Crystal  Symmetry  System  Method  Cell volume per atom [Å3/atom]  measured
AgAu  P4/mmm, No. 123  -  LDA  16.4  -
TiP-type ZrAs  -  at 16 GPa  GGA-PBEsol  18.0  ZrAs (P63/mmc) at ambient pressure: volume 20.16 Å³/atom (diffraction)
MgTe  Cmc21  -  GGA-PBEsol  33.4  MgTe (P63mc): volume 33.00 Å³/atom (diffraction)
defect chalcopyrite Ga₂ZnS₄  -  -  PET-OMAD-S (machine-learned potential)  20.4  -
Rh₃LaB₂  P6/mmm, No. 191  -  GGA-PBEsol  13.4  volume 13.63 Å³/atom (diffraction)
hcp Sn  P63/mmc  -  PET-MAD-S 1.6 (machine-learned potential)  27.1  Sn (I41/amd): volume 27.06 Å³/atom (298 K, diffraction)
wurtzite InN  P6₃mc, No. 186  -1.6% biaxial strain in the (0001) plane  GFN1-xTB (tight binding)  17.1  unstrained InN (P63mc): volume 15.39 Å³/atom (diffraction)
WNb  Pm3̄m, No. 221  1 + 1 superlattice  GGA-PBEsol  16.5  -
antifluorite Na₂Se  Fm3̄m, No. 225  +2% biaxial strain in the (001) plane  GGA-PBEsol  26.7  unstrained Na2Se (Fm-3m): volume 26.31 Å³/atom (diffraction)
KO₃Cl phase II  R3m, No. 160  -  r²SCAN  15.9  KO3Cl (P21/m): volume 17.05 Å³/atom (diffraction)
HAlO₂  Pmn2₁, No. 31  -  MACE-MPA-0 (machine-learned potential)  7.3  volume 7.05 Å³/atom (diffraction)
AlSrSiH  P3m1, No. 156  -1.5% biaxial strain in the (0001) plane  GGA-PBE  18.8  -